Computed values

In2TeSe (space group P6_3mc, No. 186) by PET-MAD-S 1.6+D3(BJ) (machine-learned potential) -> cell volume per atom 32.3 Å³ per atom
InNi2Ti (space group P4/mmm, No. 123) by BEEF-vdW -> cell volume per atom 14.9 Å³ per atom
CuTiB (space group Cmcm, No. 63) by DFT (PBEsol) -> cell volume per atom 10.6 Å³ per atom
AgLi3I4 (space group Amm2, No. 38) by DFT (r2SCAN) -> cell volume per atom 33.6 Å³ per atom
Cu3W (space group Fm-3m, No. 225), -3.6% (001) biaxial strain by PET-OMat-S (machine-learned potential) -> cell volume per atom 12.8 Å³ per atom
Co21Mn2B6 (space group Fm-3m, No. 225), -1.5% (001) biaxial strain by DFT (PBEsol) -> cell volume per atom 9.2 Å³ per atom
Sn3Ba8GeP8 (space group P1, No. 1), -0.8% (001) biaxial strain by DFT (PBEsol) -> cell volume per atom 29.7 Å³ per atom
C6H4IN3 (space group Fdd2, No. 43) by HSE06+D3(BJ) -> cell volume per atom 13.0 Å³ per atom
Ni3Fe7 (space group C2/m, No. 12) by SevenNet-l3i5 (machine-learned potential) -> cell volume per atom 11.7 Å³ per atom
Co2PtPd (space group P4/mmm), +1% uniaxial strain along [001] by DFT (r2SCAN) -> cell volume per atom 13.3 Å³ per atom
Sn4C2TeSe (space group P-6m2, No. 187) by DFT-LDA -> cell volume per atom 19.4 Å³ per atom
Cr4V2C3N3 (space group P3m1, No. 156) by DFT (PBEsol) -> cell volume per atom 8.1 Å³ per atom
Ca4N2Se (space group Cmcm, No. 63), under an applied pressure of 10 GPa by DFT (r2SCAN) -> cell volume per atom 17.7 Å³ per atom
Ru7Rh2Ni (space group P3m1), -3% biaxial strain in the (0001) plane by DFT (PBEsol) -> cell volume per atom 12.6 Å³ per atom
ZrK2F4Br2 (space group I4/mmm, No. 139) by hybrid DFT (HSE06) -> cell volume per atom 25.3 Å³ per atom
Bi2ZrNb3P2 (space group P3m1, No. 156) by AM05 -> cell volume per atom 19.8 Å³ per atom
Pt3Sn2S5Se5 (space group P3m1, No. 156) by rev-vdW-DF2 -> cell volume per atom 21.3 Å³ per atom
BiAuCa (space group P6_3mc, No. 186), -1.5% (0001) biaxial strain by optB86b-vdW -> cell volume per atom 25.5 Å³ per atom; vs experimental value: unstrained BiAuCa (F-43m): volume 26.80 Å³/atom (diffraction)
NiMn5 (space group Amm2, No. 38) by SevenNet-0 (machine-learned potential) -> cell volume per atom 11.0 Å³ per atom
Mo3Au5 (space group Cmmm), at 6 GPa by PET-OMat-S (machine-learned potential) -> cell volume per atom 16.6 Å³ per atom
Ca2TeF2 (space group P-3m1, No. 164), -0.5% (11-20) biaxial strain by DFT-LDA -> cell volume per atom 19.5 Å³ per atom
Zn4Pd5Ta (space group P4/mmm, No. 123) by DFT (r2SCAN) -> cell volume per atom 14.4 Å³ per atom
HfGeO4 (space group Cmmm, No. 65) by hybrid DFT (HSE06) -> cell volume per atom 10.8 Å³ per atom; vs experimental value: HfGeO4 (I41/a): volume 10.34 Å³/atom (diffraction)
C8H8Br4 (space group P2_1/c, No. 14), under an applied pressure of 0.5 GPa by r2SCAN+D3(BJ) -> cell volume per atom 12.6 Å³ per atom; vs experimental value: C8H8Br4 (P21/c) at ambient pressure: volume 13.40 Å³/atom (173 K, diffraction)
ZrCu3LiTe4 (space group P-43m, No. 215) by DFT (r2SCAN) -> cell volume per atom 26.2 Å³ per atom
Cd2Zn3Te5 (space group I-4m2) by WC -> cell volume per atom 31.2 Å³ per atom
Co3Sb (space group Pm-3m) by DFT (r2SCAN) -> cell volume per atom 12.2 Å³ per atom
Pt6CrZr (space group P4/mmm, No. 123) by SevenNet-l3i5 (machine-learned potential) -> cell volume per atom 15.9 Å³ per atom
NbTaS4 (space group P-3m1, No. 164), +1% (0001) biaxial strain by HSE06+D3(BJ) -> cell volume per atom 18.2 Å³ per atom
InSb4Te7 (space group P-3m1), -1.6% biaxial strain in the (0001) plane by rev-vdW-DF2 -> cell volume per atom 31.8 Å³ per atom
VNa2CsO4 (space group I-42m, No. 121) by PET-MAD-S 1.6 (machine-learned potential) -> cell volume per atom 16.6 Å³ per atom
Cd2BeMgTe4 (space group P3m1, No. 156) by hybrid DFT (HSE06) -> cell volume per atom 31.6 Å³ per atom